{"formula": "CrKP2S7", "sg": "C2", "case": "arsenic substitutional on sulfur (As_S) (site 4 of 4), 4.76% As", "xc": "DFT (PBE)", "theoretical widest gap near the Fermi level [eV]": 0.797, "theoretical gap between filled and empty levels [eV]": 0.797}
{"formula": "ordered In0.5Al0.5N", "sg": "P3m1", "xc": "MS2", "theoretical widest gap near the Fermi level [eV]": 0.370, "theoretical gap between filled and empty levels [eV]": 0.370, "lab value": "In0.5Al0.5N (alloy, wurtzite, P63mc): optical gap = 2.56 eV (film, sputtered on sapphire, degenerate n-type 10^20-10^21 cm-3, Burstein-Moss shifted)"}
{"formula": "pyrochlore In2Ge2O7", "xc": "DFT-LDA", "theoretical widest gap near the Fermi level [eV]": 1.559, "theoretical gap between filled and empty levels [eV]": 1.559, "lab value": "In2Ge2O7 (C2/m): band gap = 4.43 eV"}
{"formula": "ZnSr2N2", "sg": "I4/mmm", "case": "bismuth substitutional on strontium (Bi_Sr), 1 in 10", "xc": "DFT (PBEsol)", "theoretical widest gap near the Fermi level [eV]": 0.236, "theoretical gap between filled and empty levels [eV]": 0.000}
{"formula": "willemite-II Si3N4", "case": "germanium substitutional on nitrogen (Ge_N), 1 in 16", "xc": "HSE06@PBE", "theoretical widest gap near the Fermi level [eV]": 2.432, "theoretical gap between filled and empty levels [eV]": 1.083, "net spin moment of the cell [μB]": 1, "largest spin moment on one atom [μB]": 0.158, "lab value": "undoped Si3N4 (amorphous): band gap = 5.0 eV (approximate value)"}
{"formula": "YSi2TaO8", "sg": "I-4", "case": "neutral oxygen vacancy (V_O) (site 1 of 2), 24-atom cell", "xc": "PBE0@PBE", "remark": "doubtful", "theoretical widest gap near the Fermi level [eV]": 3.147}
{"formula": "NaK2Cl3", "sg": "P-3m1", "case": "selenium substitutional on chlorine (Se_Cl) (next to 6 K), under +1.5% of biaxial strain in the (0001) plane ({111} on the underlying cubic axes), 16.7% Se", "xc": "PBEsol+D3(BJ)", "theoretical widest gap near the Fermi level [eV]": 2.955, "theoretical gap between filled and empty levels [eV]": 0.000}
{"formula": "ZnAgCeAs2", "sg": "P3m1", "xc": "DFT (PBE)", "theoretical widest gap near the Fermi level [eV]": 0.283, "theoretical gap between filled and empty levels [eV]": 0.000}
{"formula": "rhombohedral AlBiO3", "sg": "R3c", "xc": "revPBE", "theoretical widest gap near the Fermi level [eV]": 2.929, "theoretical gap between filled and empty levels [eV]": 2.929}
{"formula": "3C-SiC", "sg": "F-43m", "case": "bismuth substitutional on silicon (Bi_Si), 1 in 27", "xc": "DFT (PBEsol)", "theoretical widest gap near the Fermi level [eV]": 1.283, "theoretical gap between filled and empty levels [eV]": 0.000, "lab value": "undoped SiC (3C, F-43m): band gap = 2.36 eV (298 K)"}
{"formula": "ordered W0.5Mo0.5Se2", "sg": "P-6m2", "case": "neutral molybdenum vacancy (V_Mo), under -1.2% of biaxial strain in the (0001) plane, 24-atom cell", "xc": "DFT (PBE)", "theoretical widest gap near the Fermi level [eV]": 0.273, "theoretical gap between filled and empty levels [eV]": 0.000, "lab value": "W0.5Mo0.5Se2 (monolayer, P63/mmc): optical gap = 1.57 eV (monolayer, 300 K, photoluminescence)"}
{"formula": "alpha-AlCuCl4", "case": "neutral copper self-interstitial (Cu_i), 24-atom cell", "xc": "PBE0", "remark": "doubtful: the run may have ended in a false, metastable or unconverged electronic or spin state", "theoretical widest gap near the Fermi level [eV]": 1.904, "theoretical gap between filled and empty levels [eV]": 0.000, "net spin moment of the cell [μB]": 0.500, "largest spin moment on one atom [μB]": 0.079, "lab value": "undoped AlCuCl4 (P-42c): optical gap = 4.3 eV (powder, diffuse reflectance edge)"}
{"formula": "sellaite (MgF2)", "case": "indium substitutional on magnesium (In_Mg), 1 in 8", "xc": "DFT (PBEsol)", "remark": "doubtful: the moment doesn't fit the electron count, so bands are partly filled on this k-mesh", "theoretical widest gap near the Fermi level [eV]": 4.262, "theoretical gap between filled and empty levels [eV]": 0.000, "lab value": "undoped MgF2 (P42/mnm): optical gap = 11.8 eV (single crystal)"}
{"formula": "NiAs-type MgTe", "sg": "P6_3/mmc", "xc": "HSE06@PBE", "theoretical widest gap near the Fermi level [eV]": 1.496, "theoretical gap between filled and empty levels [eV]": 1.496, "lab value": "MgTe (F-43m): band gap = 3.5 eV (quoted in the Experimental column of Table 1)"}
{"formula": "LiCl", "sg": "Immm", "case": "under +1.6% of biaxial strain in the (110) plane", "xc": "r²SCAN+D4", "theoretical widest gap near the Fermi level [eV]": 7.250, "theoretical gap between filled and empty levels [eV]": 7.250, "lab value": "unstrained LiCl (phase not stated): band gap = 9.4 eV (minimum gap)"}
{"formula": "TiSiC2", "sg": "P3m1", "case": "neutral Si-on-Ti antisite (site 2 of 2), 32-atom cell", "xc": "HSEsol", "theoretical widest gap near the Fermi level [eV]": 1.835, "theoretical gap between filled and empty levels [eV]": 1.835}
{"formula": "HfZrGe2O8", "sg": "I-4", "case": "neutral Ge vacancy (site 2 of 2), 24-atom cell", "xc": "HSE06@PBE", "theoretical widest gap near the Fermi level [eV]": 3.210, "theoretical gap between filled and empty levels [eV]": 2.092, "net spin moment of the cell [μB]": 4, "largest spin moment on one atom [μB]": 0.431}
{"formula": "Ti2SrBaO6", "sg": "Amm2", "case": "neutral oxygen vacancy (V_O) (site 2 of 4), 30-atom cell", "xc": "HSE06 hybrid DFT", "remark": "doubtful: the moment doesn't fit the electron count, so bands are partly filled on this k-mesh", "theoretical widest gap near the Fermi level [eV]": 2.646, "theoretical gap between filled and empty levels [eV]": 0.000, "net spin moment of the cell [μB]": 1.5, "largest spin moment on one atom [μB]": 0.249, "lab value": "Ba0.5Sr0.5TiO3 (alloy, Pm-3m): optical gap = 3.05 eV (film, spin-coated at 5500 rpm on Si(100), annealed 850 C, reflectance Tauc plot)"}
{"formula": "Bi2Te3", "sg": "R-3m", "case": "neutral bismuth vacancy (V_Bi), 35-atom cell", "xc": "PBE+D3(BJ)", "remark": "doubtful: the moment doesn't fit the electron count, so bands are partly filled on this k-mesh", "theoretical widest gap near the Fermi level [eV]": 0.526, "theoretical gap between filled and empty levels [eV]": 0.000, "lab value": "undoped Bi2Te3 (trigonal, R-3m): band gap = 0.13 eV"}
{"formula": "antifluorite Li2S", "sg": "Fm-3m", "case": "Cl substituting for S, 5% Cl", "xc": "vdW-DF-cx", "theoretical widest gap near the Fermi level [eV]": 3.375, "theoretical gap between filled and empty levels [eV]": 0.000}
{"formula": "ZrTiSrBaO6", "sg": "F-43m", "case": "nitrogen substitutional on oxygen (N_O), 16.7% N", "xc": "PBE0", "remark": "doubtful", "theoretical widest gap near the Fermi level [eV]": 1.310}
{"formula": "Janus SnSSe", "sg": "P3m1", "case": "As substituting for Se, 11.1% As", "xc": "rev-vdW-DF2", "theoretical widest gap near the Fermi level [eV]": 0.297, "theoretical gap between filled and empty levels [eV]": 0.000, "lab value": "SnSSe (alloy, P-3m1): band gap = 1.59 eV (nanostructure, diffuse reflectance)"}
{"formula": "ordered Mg0.75Zn0.25O", "sg": "Pmm2", "case": "under +0.75% of biaxial strain in the (010) plane ({0001} on the underlying hexagonal axes)", "xc": "r2SCAN meta-GGA", "theoretical widest gap near the Fermi level [eV]": 2.377, "theoretical gap between filled and empty levels [eV]": 2.377}
{"formula": "Mg4H7F", "sg": "Amm2", "case": "silver substitutional on magnesium (Ag_Mg) (site 1 of 3), 1 in 8", "xc": "HSE03", "theoretical widest gap near the Fermi level [eV]": 2.642, "theoretical gap between filled and empty levels [eV]": 0.948, "net spin moment of the cell [μB]": 1, "largest spin moment on one atom [μB]": 0.276}